Computed values

When BiAlO3 (P63/mmc) is calculated with GW (G₀W₀@PBEsol), the calculated band gap is 2.2 eV. We ran HSEsol on cubic BiCl₃ (Pm-3m) (-2% biaxial strain parallel to (001)) and found that its calculated band gap is 1.2 eV. Experimentally, unstrained BN (hexagonal layered, P63/mmc) has a band gap of 6.08 eV (two-photon excitation spectroscopy). When h-BN (P63/mmc) (-1.5% uniaxial strain along [0001]) is calculated with DFT (r2SCAN), the calculated band gap is 4.1 eV. When hexagonal Mg₂Zn (P-62m) is calculated with revPBE, the calculated band gap is 0.0 eV. We ran hybrid DFT (HSE06) on W2SSe3 (P3m1) (+0.75% uniaxial strain along [1-100]) and found that its calculated band gap is 1.4 eV. Experimentally, CdSiAs2 (I-42d) has a band gap of 1.55 eV. We ran WC on chalcopyrite CdSiAs2 (I-42d) and found that its calculated band gap is 0.6 eV. We ran HSE06@PBE on rhombohedral KNbO3 (R3m) (+2% uniaxial strain along [11-20], other dimensions held) and found that its calculated band gap is 4.0 eV. When tetragonal TeI₂ (P4₂/mnm) is calculated with HSE06@PBE, the calculated band gap is 1.4 eV. As measured, In0.5Ga0.5N (alloy, wurtzite, P63mc) has a band gap of 1.75 eV (film, 295 K, optical absorption). We ran DFT (r2SCAN) on trigonal InGaN₂ (P3m1) and found that its calculated band gap is 0.7 eV. When hexagonal Mg₇Li (P-6m2) (-1.5% biaxial strain parallel to (0001)) is calculated with SCAN, the calculated band gap is 0.0 eV. In the lab, Si0.5Ge0.5 (alloy, amorphous) shows an optical gap of 1.43 eV (film, hydrogenated a-Si,Ge:H, about 50 at.% Ge, magnetron sputtered, Tauc plot). When zinc-blende SiGe (F-43m) (+0.75% biaxial strain in the (001) plane) is calculated with WC, the calculated band gap is 0.4 eV. We ran GW (G₀W₀@PBEsol) on tetragonal ScAlN₂ (P4/mmm) ((110)-plane biaxial strain: +1.6%, cell clamped out of plane) and found that its calculated band gap is 1.9 eV. When cubic V₆FeGe (Pm-3) is calculated with AM05, the calculated band gap is 0.0 eV. We ran LAK on K2Hg2BiSb (P-6m2) (at 2 GPa) and found that its calculated band gap is 0.0 eV. When trigonal Sn₂Si₄C₅Ge (P3m1) (-3% biaxial strain parallel to (0001)) is calculated with rev-vdW-DF2, the calculated band gap is 0.0 eV. When MgZn2-type ThMn₂ is calculated with DFT (PBEsol), the calculated band gap is 0.0 eV. We ran DFT (PBEsol) on tetragonal Cu₆RuPdN₂ (P4/mmm) and found that its calculated band gap is 0.0 eV. In the lab, unstrained Ba2CaWO6 (I4/m) shows a band gap of 3.6 eV (powder, diffuse reflectance). We ran HSE06@PBE on tetragonal Ba₂CaWO₆ (I4/m) ((110)-plane biaxial strain: +2.4%, cell clamped out of plane) and found that its calculated band gap is 4.6 eV. We ran PBE+D3(BJ) on MgHgTe10 (C2/m) and found that its calculated band gap is 0.0 eV. When trigonal InGaAl₂P₄ (P3m1) is calculated with PBE+D3(BJ), the calculated band gap is 1.1 eV. When a two-dimensional structure of ZrSnS₄ is calculated with DFT (r2SCAN), the calculated band gap is 0.7 eV. When Sn2CO6 (C222) is calculated with DFT (r2SCAN), the calculated band gap is 2.3 eV. We ran PBEsol+D3(BJ) on δ-HAlO₂ (Pmn2₁) and found that its calculated band gap is 6.1 eV. When orthorhombic Ga₃Al₂P₅ (Imm2) is calculated with PBE+D3+SOC, the calculated band gap is 1.6 eV.